Simulation summary

MnSc2GeO6 (No. 146), temperature: 300 / r²SCAN+U (remark: without scattering by spins) / phonon thermal conductivity κph in the direction where it is highest, from the Boltzmann equation with r2SCAN+U at 300 K 9.17 W m⁻¹ K⁻¹ / average lattice thermal conductivity of the isotopically pure crystal at 300 K (BTE, r2SCAN+U) 8.63 W m⁻¹ K⁻¹ / κph,a (300 K, r2SCAN+U BTE) 9.17 W m⁻¹ K⁻¹ / b-axis κL at 300 K from the phonon BTE with r2SCAN+U 9.17 W m⁻¹ K⁻¹ / phonon thermal conductivity in the c direction at 300 K from the BTE with r2SCAN+U force constants 7.46 W m⁻¹ K⁻¹
Cu4NiRh2SnO8 (No. 10), temperature: 300 / r²SCAN+U (remark: without scattering by spins) / phonon thermal conductivity κph in the direction where it is highest, from the Boltzmann equation with r2SCAN+U at 300 K 33.51 W m⁻¹ K⁻¹ / average lattice thermal conductivity of the isotopically pure crystal at 300 K (BTE, r2SCAN+U) 31.91 W m⁻¹ K⁻¹ / κph,a (300 K, r2SCAN+U BTE) 27.17 W m⁻¹ K⁻¹ / b-axis κL at 300 K from the phonon BTE with r2SCAN+U 32.38 W m⁻¹ K⁻¹ / phonon thermal conductivity in the c direction at 300 K from the BTE with r2SCAN+U force constants 33.45 W m⁻¹ K⁻¹
Cs5NiO4 (P21/c), temperature: 300 / r²SCAN+U (remark: without scattering by spins) / phonon thermal conductivity κph in the direction where it is highest, from the Boltzmann equation with r2SCAN+U at 300 K 0.39 W m⁻¹ K⁻¹ / average lattice thermal conductivity of the isotopically pure crystal at 300 K (BTE, r2SCAN+U) 0.32 W m⁻¹ K⁻¹ / κph,a (300 K, r2SCAN+U BTE) 0.30 W m⁻¹ K⁻¹ / b-axis κL at 300 K from the phonon BTE with r2SCAN+U 0.27 W m⁻¹ K⁻¹ / phonon thermal conductivity in the c direction at 300 K from the BTE with r2SCAN+U force constants 0.38 W m⁻¹ K⁻¹
KCuO2 (Pmmm), temperature: 300 / r²SCAN+U / phonon thermal conductivity κph in the direction where it is highest, from the Boltzmann equation with r2SCAN+U at 300 K 30.74 W m⁻¹ K⁻¹ / average lattice thermal conductivity of the isotopically pure crystal at 300 K (BTE, r2SCAN+U) 13.31 W m⁻¹ K⁻¹ / relative weight of four-phonon processes in the scattering of heat-conducting phonons at 300 K (r2SCAN+U Boltzmann transport) 15.4 % / Λ50 (r2SCAN+U phonon BTE, 300 K) 11.2 nm / κph,a (300 K, r2SCAN+U BTE) 30.74 W m⁻¹ K⁻¹ / b-axis κL at 300 K from the phonon BTE with r2SCAN+U 3.61 W m⁻¹ K⁻¹
β-NiB4O7, temperature: 300 / r²SCAN+U (remark: without scattering by spins) / phonon thermal conductivity κph in the direction where it is highest, from the Boltzmann equation with r2SCAN+U at 300 K 38.91 W m⁻¹ K⁻¹ / average lattice thermal conductivity of the isotopically pure crystal at 300 K (BTE, r2SCAN+U) 37.96 W m⁻¹ K⁻¹ / κph,a (300 K, r2SCAN+U BTE) 33.39 W m⁻¹ K⁻¹ / b-axis κL at 300 K from the phonon BTE with r2SCAN+U 37.85 W m⁻¹ K⁻¹ / phonon thermal conductivity in the c direction at 300 K from the BTE with r2SCAN+U force constants 38.91 W m⁻¹ K⁻¹
O3-NaCoO2, temperature: 300 / r²SCAN+U / phonon thermal conductivity κph in the direction where it is highest, from the Boltzmann equation with r2SCAN+U at 300 K 53.13 W m⁻¹ K⁻¹ / average lattice thermal conductivity of the isotopically pure crystal at 300 K (BTE, r2SCAN+U) 40.82 W m⁻¹ K⁻¹ / relative weight of four-phonon processes in the scattering of heat-conducting phonons at 300 K (r2SCAN+U Boltzmann transport) 9.0 % / Λ50 (r2SCAN+U phonon BTE, 300 K) 50.4 nm / κph,a (300 K, r2SCAN+U BTE) 53.13 W m⁻¹ K⁻¹ / b-axis κL at 300 K from the phonon BTE with r2SCAN+U 53.13 W m⁻¹ K⁻¹; vs lab value: thermal conductivity = 37 W/(m K) (in the basal plane, 300 K)
LiNiCr(PO4)2 (No. 51), temperature: 300 / r²SCAN+U (remark: without scattering by spins) / phonon thermal conductivity κph in the direction where it is highest, from the Boltzmann equation with r2SCAN+U at 300 K 6.53 W m⁻¹ K⁻¹ / average lattice thermal conductivity of the isotopically pure crystal at 300 K (BTE, r2SCAN+U) 5.81 W m⁻¹ K⁻¹ / κph,a (300 K, r2SCAN+U BTE) 5.68 W m⁻¹ K⁻¹ / b-axis κL at 300 K from the phonon BTE with r2SCAN+U 6.53 W m⁻¹ K⁻¹ / phonon thermal conductivity in the c direction at 300 K from the BTE with r2SCAN+U force constants 5.11 W m⁻¹ K⁻¹
Ni3O4 (No. 65), temperature: 300 / r²SCAN+U (remark: without scattering by spins) / phonon thermal conductivity κph in the direction where it is highest, from the Boltzmann equation with r2SCAN+U at 300 K 35.69 W m⁻¹ K⁻¹ / average lattice thermal conductivity of the isotopically pure crystal at 300 K (BTE, r2SCAN+U) 24.65 W m⁻¹ K⁻¹ / κph,a (300 K, r2SCAN+U BTE) 18.01 W m⁻¹ K⁻¹ / b-axis κL at 300 K from the phonon BTE with r2SCAN+U 17.46 W m⁻¹ K⁻¹ / phonon thermal conductivity in the c direction at 300 K from the BTE with r2SCAN+U force constants 35.69 W m⁻¹ K⁻¹
InMoO3 (No. 148), temperature: 300 / r²SCAN+U (remark: without scattering by spins) / phonon thermal conductivity κph in the direction where it is highest, from the Boltzmann equation with r2SCAN+U at 300 K 17.46 W m⁻¹ K⁻¹ / average lattice thermal conductivity of the isotopically pure crystal at 300 K (BTE, r2SCAN+U) 15.93 W m⁻¹ K⁻¹ / κph,a (300 K, r2SCAN+U BTE) 14.85 W m⁻¹ K⁻¹ / b-axis κL at 300 K from the phonon BTE with r2SCAN+U 14.85 W m⁻¹ K⁻¹ / phonon thermal conductivity in the c direction at 300 K from the BTE with r2SCAN+U force constants 17.46 W m⁻¹ K⁻¹
CaCo6O12 (P-1), temperature: 300 / r²SCAN+U (remark: without scattering by spins) / phonon thermal conductivity κph in the direction where it is highest, from the Boltzmann equation with r2SCAN+U at 300 K 43.05 W m⁻¹ K⁻¹ / average lattice thermal conductivity of the isotopically pure crystal at 300 K (BTE, r2SCAN+U) 28.58 W m⁻¹ K⁻¹ / κph,a (300 K, r2SCAN+U BTE) 42.94 W m⁻¹ K⁻¹ / b-axis κL at 300 K from the phonon BTE with r2SCAN+U 39.24 W m⁻¹ K⁻¹ / phonon thermal conductivity in the c direction at 300 K from the BTE with r2SCAN+U force constants 17.16 W m⁻¹ K⁻¹
Na4NiO3 (No. 9), temperature: 300 / r²SCAN+U (remark: without scattering by spins) / phonon thermal conductivity κph in the direction where it is highest, from the Boltzmann equation with r2SCAN+U at 300 K 1.48 W m⁻¹ K⁻¹ / average lattice thermal conductivity of the isotopically pure crystal at 300 K (BTE, r2SCAN+U) 1.39 W m⁻¹ K⁻¹ / κph,a (300 K, r2SCAN+U BTE) 1.24 W m⁻¹ K⁻¹ / b-axis κL at 300 K from the phonon BTE with r2SCAN+U 1.44 W m⁻¹ K⁻¹ / phonon thermal conductivity in the c direction at 300 K from the BTE with r2SCAN+U force constants 1.42 W m⁻¹ K⁻¹
MgNiO2 (No. 166), temperature: 300 / r²SCAN+U (remark: without scattering by spins) / phonon thermal conductivity κph in the direction where it is highest, from the Boltzmann equation with r2SCAN+U at 300 K 27.36 W m⁻¹ K⁻¹ / average lattice thermal conductivity of the isotopically pure crystal at 300 K (BTE, r2SCAN+U) 27.37 W m⁻¹ K⁻¹ / κph,a (300 K, r2SCAN+U BTE) 27.36 W m⁻¹ K⁻¹ / b-axis κL at 300 K from the phonon BTE with r2SCAN+U 27.36 W m⁻¹ K⁻¹ / phonon thermal conductivity in the c direction at 300 K from the BTE with r2SCAN+U force constants 22.68 W m⁻¹ K⁻¹
Cs7TlNi8Cr12O48 (R3), temperature: 300 / r²SCAN+U (remark: without scattering by spins) / phonon thermal conductivity κph in the direction where it is highest, from the Boltzmann equation with r2SCAN+U at 300 K 0.96 W m⁻¹ K⁻¹ / average lattice thermal conductivity of the isotopically pure crystal at 300 K (BTE, r2SCAN+U) 0.91 W m⁻¹ K⁻¹ / κph,a (300 K, r2SCAN+U BTE) 0.89 W m⁻¹ K⁻¹ / b-axis κL at 300 K from the phonon BTE with r2SCAN+U 0.89 W m⁻¹ K⁻¹ / phonon thermal conductivity in the c direction at 300 K from the BTE with r2SCAN+U force constants 0.96 W m⁻¹ K⁻¹
CdZn3Ni4Pd2Pt2O16 (No. 5), temperature: 300, grain: 50 / r²SCAN+U (remark: without scattering by spins) / phonon thermal conductivity κph in the direction where it is highest, from the Boltzmann equation with r2SCAN+U at 300 K 16.51 W m⁻¹ K⁻¹ / average lattice thermal conductivity of the isotopically pure crystal at 300 K (BTE, r2SCAN+U) 16.43 W m⁻¹ K⁻¹ / κph,a (300 K, r2SCAN+U BTE) 16.24 W m⁻¹ K⁻¹ / b-axis κL at 300 K from the phonon BTE with r2SCAN+U 16.51 W m⁻¹ K⁻¹ / phonon thermal conductivity in the c direction at 300 K from the BTE with r2SCAN+U force constants 15.80 W m⁻¹ K⁻¹
ScMo(BO3)2 (No. 148), temperature: 300 / r²SCAN+U (remark: without scattering by spins) / phonon thermal conductivity κph in the direction where it is highest, from the Boltzmann equation with r2SCAN+U at 300 K 24.62 W m⁻¹ K⁻¹ / average lattice thermal conductivity of the isotopically pure crystal at 300 K (BTE, r2SCAN+U) 23.69 W m⁻¹ K⁻¹ / κph,a (300 K, r2SCAN+U BTE) 24.62 W m⁻¹ K⁻¹ / b-axis κL at 300 K from the phonon BTE with r2SCAN+U 24.62 W m⁻¹ K⁻¹ / phonon thermal conductivity in the c direction at 300 K from the BTE with r2SCAN+U force constants 19.07 W m⁻¹ K⁻¹
VF2 (No. 62), temperature: 300 / r²SCAN+U (remark: without scattering by spins) / phonon thermal conductivity κph in the direction where it is highest, from the Boltzmann equation with r2SCAN+U at 300 K 15.37 W m⁻¹ K⁻¹ / average lattice thermal conductivity of the isotopically pure crystal at 300 K (BTE, r2SCAN+U) 8.38 W m⁻¹ K⁻¹ / κph,a (300 K, r2SCAN+U BTE) 5.92 W m⁻¹ K⁻¹ / b-axis κL at 300 K from the phonon BTE with r2SCAN+U 3.84 W m⁻¹ K⁻¹ / phonon thermal conductivity in the c direction at 300 K from the BTE with r2SCAN+U force constants 15.37 W m⁻¹ K⁻¹
CaCuPt2O6 (No. 65), temperature: 300 / r²SCAN+U (remark: without scattering by spins) / phonon thermal conductivity κph in the direction where it is highest, from the Boltzmann equation with r2SCAN+U at 300 K 59.90 W m⁻¹ K⁻¹ / average lattice thermal conductivity of the isotopically pure crystal at 300 K (BTE, r2SCAN+U) 40.57 W m⁻¹ K⁻¹ / κph,a (300 K, r2SCAN+U BTE) 33.23 W m⁻¹ K⁻¹ / b-axis κL at 300 K from the phonon BTE with r2SCAN+U 26.47 W m⁻¹ K⁻¹ / phonon thermal conductivity in the c direction at 300 K from the BTE with r2SCAN+U force constants 59.90 W m⁻¹ K⁻¹
Ni2TiO4 (No. 227), temperature: 300 / r²SCAN+U (remark: without scattering by spins) / phonon thermal conductivity κph in the direction where it is highest, from the Boltzmann equation with r2SCAN+U at 300 K 24.29 W m⁻¹ K⁻¹ / average lattice thermal conductivity of the isotopically pure crystal at 300 K (BTE, r2SCAN+U) 24.73 W m⁻¹ K⁻¹ / κph,a (300 K, r2SCAN+U BTE) 24.29 W m⁻¹ K⁻¹ / b-axis κL at 300 K from the phonon BTE with r2SCAN+U 24.29 W m⁻¹ K⁻¹ / phonon thermal conductivity in the c direction at 300 K from the BTE with r2SCAN+U force constants 24.29 W m⁻¹ K⁻¹
SrCu10O6 (No. 14), temperature: 300 / r²SCAN+U / phonon thermal conductivity κph in the direction where it is highest, from the Boltzmann equation with r2SCAN+U at 300 K 1.26 W m⁻¹ K⁻¹ / average lattice thermal conductivity of the isotopically pure crystal at 300 K (BTE, r2SCAN+U) 1.04 W m⁻¹ K⁻¹ / relative weight of four-phonon processes in the scattering of heat-conducting phonons at 300 K (r2SCAN+U Boltzmann transport) 17.1 % / Λ50 (r2SCAN+U phonon BTE, 300 K) 10.3 nm / κph,a (300 K, r2SCAN+U BTE) 1.26 W m⁻¹ K⁻¹ / b-axis κL at 300 K from the phonon BTE with r2SCAN+U 0.94 W m⁻¹ K⁻¹
Hg2Ni3TeO8 (No. 212), temperature: 300 / r²SCAN+U (remark: without scattering by spins) / phonon thermal conductivity κph in the direction where it is highest, from the Boltzmann equation with r2SCAN+U at 300 K 1.07 W m⁻¹ K⁻¹ / average lattice thermal conductivity of the isotopically pure crystal at 300 K (BTE, r2SCAN+U) 1.08 W m⁻¹ K⁻¹ / κph,a (300 K, r2SCAN+U BTE) 1.07 W m⁻¹ K⁻¹ / b-axis κL at 300 K from the phonon BTE with r2SCAN+U 1.07 W m⁻¹ K⁻¹ / phonon thermal conductivity in the c direction at 300 K from the BTE with r2SCAN+U force constants 1.07 W m⁻¹ K⁻¹
TiGe2O6 (No. 136), temperature: 300 / r²SCAN+U / phonon thermal conductivity κph in the direction where it is highest, from the Boltzmann equation with r2SCAN+U at 300 K 23.02 W m⁻¹ K⁻¹ / average lattice thermal conductivity of the isotopically pure crystal at 300 K (BTE, r2SCAN+U) 20.19 W m⁻¹ K⁻¹ / relative weight of four-phonon processes in the scattering of heat-conducting phonons at 300 K (r2SCAN+U Boltzmann transport) 3.5 % / Λ50 (r2SCAN+U phonon BTE, 300 K) 56.0 nm / κph,a (300 K, r2SCAN+U BTE) 17.84 W m⁻¹ K⁻¹ / b-axis κL at 300 K from the phonon BTE with r2SCAN+U 17.84 W m⁻¹ K⁻¹
MgV2O5 (No. 63), temperature: 300 / r²SCAN+U (remark: without scattering by spins) / phonon thermal conductivity κph in the direction where it is highest, from the Boltzmann equation with r2SCAN+U at 300 K 7.98 W m⁻¹ K⁻¹ / average lattice thermal conductivity of the isotopically pure crystal at 300 K (BTE, r2SCAN+U) 6.84 W m⁻¹ K⁻¹ / κph,a (300 K, r2SCAN+U BTE) 7.54 W m⁻¹ K⁻¹ / b-axis κL at 300 K from the phonon BTE with r2SCAN+U 4.94 W m⁻¹ K⁻¹ / phonon thermal conductivity in the c direction at 300 K from the BTE with r2SCAN+U force constants 7.98 W m⁻¹ K⁻¹
MgMnO3 (No. 148), temperature: 300 / r²SCAN+U (remark: without scattering by spins) / phonon thermal conductivity κph in the direction where it is highest, from the Boltzmann equation with r2SCAN+U at 300 K 24.42 W m⁻¹ K⁻¹ / average lattice thermal conductivity of the isotopically pure crystal at 300 K (BTE, r2SCAN+U) 22.68 W m⁻¹ K⁻¹ / κph,a (300 K, r2SCAN+U BTE) 24.42 W m⁻¹ K⁻¹ / b-axis κL at 300 K from the phonon BTE with r2SCAN+U 24.42 W m⁻¹ K⁻¹ / phonon thermal conductivity in the c direction at 300 K from the BTE with r2SCAN+U force constants 18.26 W m⁻¹ K⁻¹
Cu2PdO3 (No. 66), temperature: 300 / r²SCAN+U (remark: without scattering by spins) / phonon thermal conductivity κph in the direction where it is highest, from the Boltzmann equation with r2SCAN+U at 300 K 59.08 W m⁻¹ K⁻¹ / average lattice thermal conductivity of the isotopically pure crystal at 300 K (BTE, r2SCAN+U) 53.66 W m⁻¹ K⁻¹ / κph,a (300 K, r2SCAN+U BTE) 59.08 W m⁻¹ K⁻¹ / b-axis κL at 300 K from the phonon BTE with r2SCAN+U 44.56 W m⁻¹ K⁻¹ / phonon thermal conductivity in the c direction at 300 K from the BTE with r2SCAN+U force constants 49.92 W m⁻¹ K⁻¹